At the GGA-PBEsol level, Ag<sub>3</sub>SO<sub>4</sub>F (P-43m) shows a mean atomic volume of 13.5 Å³ per atom.

According to r²SCAN, Ca<sub>5</sub>BiPO<sub>2</sub> (Cm) has a calculated minimum vertical band gap of 1.880 eV.

At the BLYP level, Sr2CoPO6 (Fm-3m) shows a net magnetization of 0.40 μB per atom.

At the r²SCAN level, Ag<sub>3</sub>AsS<sub>3</sub>Te (R3m) shows a ΔH<sub>f</sub> of 0.03 eV/atom.

At the PBEsol+D3(BJ) level, Li2S (P63/mmc) shows a bulk modulus B<sub>0</sub> of 45 GPa. Experiment gives Li2S (Fm-3m) a bulk modulus of 41 GPa.

According to r²SCAN, ordered Mg<sub>0.2</sub>Cd<sub>0.4</sub>Hg<sub>0.4</sub>Se (C222<sub>1</sub>) has a mean atomic volume of 28.6 Å³ per atom.

According to PET-MAD-S 1.6 (machine-learned potential), W4Ge3Si5 (Cm) (+3.6% biaxial strain in the (010) plane) has a mean atomic volume of 14.8 Å³ per atom.

At the r2SCAN+rVV10 level, antimony oxybromide (P4/nmm) shows a mean atomic volume of 19.8 Å³ per atom.

At the BEEF-vdW level, ScPdLiAl (I-4m2) shows a C44 of 59.97 GPa, a Poisson's ratio ν<sub>H</sub> in the Hill approximation of 0.288, an aggregate compressional wave velocity V<sub>P</sub> of 5.568 km/s, a transverse sound velocity v<sub>t</sub> of the polycrystalline aggregate of 3.040 km/s and an elastic Debye temperature θ<sub>D</sub> of 397.9 K.

At the HSE06 level, ordered PbHf<sub>0.6</sub>Ti<sub>0.4</sub>O<sub>3</sub> (R3m) shows a calculated energy band gap of 3.87 eV.

According to GGA-PBEsol, Mg2Nb2Sc (I4/mmm) has a ΔH<sub>f</sub> of 0.18 eV/atom.

At the SCAN+rVV10 level, Hf<sub>2</sub>ZrSe<sub>4</sub>Te<sub>2</sub> (P-3m1) (+0.5% (0001) biaxial strain) shows a mean atomic volume of 27.3 Å³ per atom.

According to MACE-MPA-0 (machine-learned potential), V<sub>2</sub>CSn (Ama2) has a mean atomic volume of 15.8 Å³ per atom.

At the r2SCAN+SOC level, Zr<sub>6</sub>C<sub>3</sub>N (C2) shows a calculated energy band gap of 0.00 eV.

According to r2SCAN+rVV10, ordered LaGaZn<sub>0.5</sub>Cd<sub>0.5</sub> (P-3m1) has an electronic DOS in a window of about ±0.4 eV centered on the Fermi energy of 0.649 states/eV per atom.

At the mBJ level, anti-La2O3-type magnesium nitride (+3% (11-20) biaxial strain) shows an electron band mass of 0.24 m_e.

At the PET-MAD-S 1.6 (machine-learned potential) level, Li<sub>2</sub>RaGeSe<sub>4</sub> (I-42m) shows a bulk modulus B<sub>0</sub> of 40 GPa.

At the optPBE-vdW level, CaCu<sub>2</sub>AsSb (P3m1) shows an electronic DOS in a window of about ±0.2 eV centered on the Fermi energy of 0.498 states/eV per atom.

At the HSE06 level, Y5AgSe8 (I-4) (+2.25% shear strain between [001] and [100]) shows a calculated energy band gap of 2.33 eV.

At the PET-MAD-S 1.6 (machine-learned potential) level, Sr<sub>2</sub>Te<sub>3</sub> (P-1) shows a ΔH<sub>f</sub> of -1.55 eV/atom.

At the DD-PBE0 level, C<sub>7</sub>H<sub>8</sub>Te (P2<sub>1</sub>) shows a calculated minimum vertical band gap of 4.844 eV.

According to HSE06+BSE, downeyite (selenium dioxide) (at a pressure of 3 GPa) has a binding energy of the lowest zero-momentum exciton of 0.712 eV, an energy of the first bright exciton of 4.479 eV, an optical absorption threshold at 10 per micron of 4.309 eV, an optical reflectivity at a wavelength of 589 nm of 14.96 % and a refractive index n (λ = 589 nm) of 2.261. Measurements on SeO2 (P42/mbc) at ambient pressure find a refractive index of 1.76 (at 589 nm).

According to GW (G0W0 from r2SCAN), LaMoN<sub>3</sub> (Ama2) has a calculated energy band gap of 1.74 eV.

At the DD-r2SCANH level, SbNO<sub>2</sub>F<sub>6</sub> (Cmmm) (at a pressure of 8 GPa) shows an optical absorption threshold at 10 per micron of 9.837 eV, an optical reflectivity at a wavelength of 589 nm of 3.530 %, a refractive index n (λ = 589 nm) of 1.463, an optical extinction coefficient at a wavelength of 589 nm of 0.000, a refractive index n (λ = 193 nm) of 1.531 and an optical extinction coefficient at a wavelength of 193 nm of 0.000.